DFT results

With DFT-LDA, we obtain for HfWO4 [I-4m2, No. 119] (remark: without LO-TO splitting) a highest phonon wavenumber at q = 0 (without LO–TO splitting) of 637 cm⁻¹. With DFT-LDA, we obtain for ScBN2 [P-6m2] (remark: without LO-TO splitting) a highest phonon wavenumber at q = 0 (without LO–TO splitting) of 986 cm⁻¹. Calculations on 6H-zinc monosulfide [P63mc, No. 186] (uniaxially strained by -1.5% along [0001]) with DFT (PBE) (remark: without LO-TO splitting) yield a highest phonon wavenumber at q = 0 (without LO–TO splitting) of 330 cm⁻¹. As measured, unstrained ZnS (F-43m) has a highest zone-centre phonon of 277.5 cm⁻¹ (16 K, Raman scattering). Calculations on In4PAs2Sb [P3m1, No. 156] with DFT-LDA (remark: without LO-TO splitting) yield a highest phonon wavenumber at q = 0 (without LO–TO splitting) of 308 cm⁻¹. Calculations on rhombohedral tetraaluminium tricarbide (biaxially strained by +3.6% in the (11-20) plane) with DFT (PBE) (remark: without LO-TO splitting) yield a highest phonon wavenumber at q = 0 (without LO–TO splitting) of 757 cm⁻¹. As measured, unstrained Al4C3 (R-3m) has a highest zone-centre phonon of 864.4 cm⁻¹ (powder, Raman). With DFT (PBEsol), we obtain for Cu6Hg3As4S12 [R3] (-1.5% uniaxial strain along [0001]) (remark: without LO-TO splitting) a highest phonon wavenumber at q = 0 (without LO–TO splitting) of 369 cm⁻¹. Calculations on PtCo2NiSi8 [R3m, No. 160] with SevenNet-l3i5 (machine-learned potential) (remark: without LO-TO splitting) yield a highest phonon wavenumber at q = 0 (without LO–TO splitting) of 425 cm⁻¹. Calculations on A15 Zr3Hg with SevenNet-0 (machine-learned potential) (remark: without LO-TO splitting) yield a highest phonon wavenumber at q = 0 (without LO–TO splitting) of 147 cm⁻¹.